Task: estimate the PBE result for yttrium chromium oxide (YCrO3) (space group #62) (remark: not the ground state).
Answer: largest single-site spin moment (m_max) 2.929 μB
Experimentally, it has an ordered moment of 2.45 μB (for Cr, at 12 K, by neutron diffraction, on a powder).

Q: What does PBE+D3 give for ordered InP0.8As0.2 (space group #82)?
A: The directional harmonic mean hole mass ⟨1/mh*⟩⁻¹ is 0.075 mₑ.

Q: What does EAM (force field) give for intermetallic Cu3Al (space group #123) (uniaxially strained by -4.5% along [001]) (remark: without LO-TO splitting)?
A: The highest Γ-point phonon frequency is 317 cm^-1.

Task: estimate the PBE result for alpha-Si3N4 (space group #159) (uniaxially strained by -1.6% along [11-20]).
Answer: mean lateral strain ε_lat 0.390 %

Q: What does PBEsol give for ordered Sn0.5Si0.5O2 (space group #216)?
A: The enthalpy of formation is -2.0 eV per atom.

Q: What does LDA give for ScCu2GaO4 (space group P-3m1)?
A: The CBM effective mass is 0.49 mₑ.

Q: What does PBE give for iron zirconium tungsten oxide (Fe2ZrWO8) (space group #38) (remark: not the ground state)?
A: The total magnetic moment per atom is 0.8 Bohr magnetons per atom.

Q: What does MACE-MPA-0 (machine-learned potential) give for MoAg6 (space group Fm-3m) (-0.5% uniaxial strain along [111])?
A: The strain energy per atom is 0.168 meV/atom and the uniaxial tensile stress (negative in compression) is -0.549 GPa.

Task: estimate the PBEsol result for yttrium scandium gallium nitride (YScGaN3) (space group #156) (remark: doubtful).
Answer: mean electronic dielectric constant ε∞ 9.910 and polarization-averaged long-wavelength refractive index 3.148

Q: What does r2SCAN give for Al4AsSb2P (space group Pm)?
A: The volume per atom is 25 Å^3/atom.

Task: estimate the PET-OMAD-S+D3(BJ) (machine-learned potential) result for TiO2 (space group Fd-3m) (-1.5% biaxial strain in the (001) plane).
Answer: volume per atom 24 Å^3/atom
In the lab, unstrained TiO2 (P42/mnm) shows a volume of 10.39 Å³/atom (diffraction).

Q: What does TPSS give for hafnium molybdenum nitride (HfMoN2) (space group #174)?
A: The density of states within about 0.4 eV of the Fermi energy is 0.200 states/eV per atom.